Calculated properties

Formula  Space group  System  Method  Remark  Result  expt.
zinc tin arsenide  R3m  -  LDA  doubtful: it includes the strain energy of another functional's geometry  energy relative to the I-42d structure 35.56 meV/atom  -
ScIrCo₄  F4̄3m  -  SevenNet-l3i5 (machine-learned potential)  without LO-TO splitting  highest zone-center phonon frequency 374 cm⁻¹  -
TiRhNiAl  F-43m  -  BEEF-vdW  without LO-TO splitting  highest zone-center phonon frequency 301 cm⁻¹  -
CaAg₄P₂  Cmmm  -  HSE06  -  density of states within about 0.2 eV of the Fermi level 0.191 states/eV per atom; shear modulus (Hill average) 28.90 GPa; Young's modulus (Hill average) 77.51 GPa; Poisson's ratio (Hill average) 0.341; longitudinal speed of sound in a polycrystal 4.191 km/s; transverse speed of sound in a polycrystal 2.058 km/s  -
open-framework silicon (Si24)  Cmcm  biaxially strained by +0.5% in the (010) plane  HSE06  -  lattice constant a 3.848 Å; lattice constant b 10.67 Å; lattice constant c 12.75 Å; density 2.138 g/cm³; mean distance to the nearest neighbour 2.343 Å; shortest distance from Si to its first shell of neighbours 2.335 Å  Si (Cmcm): a = 3.815, b = 10.684, c = 12.628 Å (single crystal, 100 K, single-crystal X-ray diffraction, on the paper's own axes); unstrained Si (Si24, Cmcm): density 2.163 g/cm³
Sr3Bi2Se4Te2  R-3m  -  rVV10  -  bulk modulus 38 GPa  -
delafossite PtCoO₂  -  external pressure of 15 GPa  LDA  -  density of states within about 0.2 eV of the Fermi level 0.127 states/eV per atom  -
Ag₂HgGeS₄  I4̄  -  PBEsol  -  bulk modulus 65 GPa  -
KAg₂PTe₄  I4̄2m  -  mBJ  -  hole mass (harmonic mean over directions) 0.522 m_e  -
HfTi₂S₂Se₄  P3m1  -  rVV10  -  bulk modulus 38 GPa  -
ZrNb₂ReS₈  P3m1  biaxially strained by +1.6% in the (0001) plane  LDA  -  computed band gap 0.00 eV  -
AgPtSb  F4̄3m  -  PBEsol  -  bulk modulus 120 GPa  -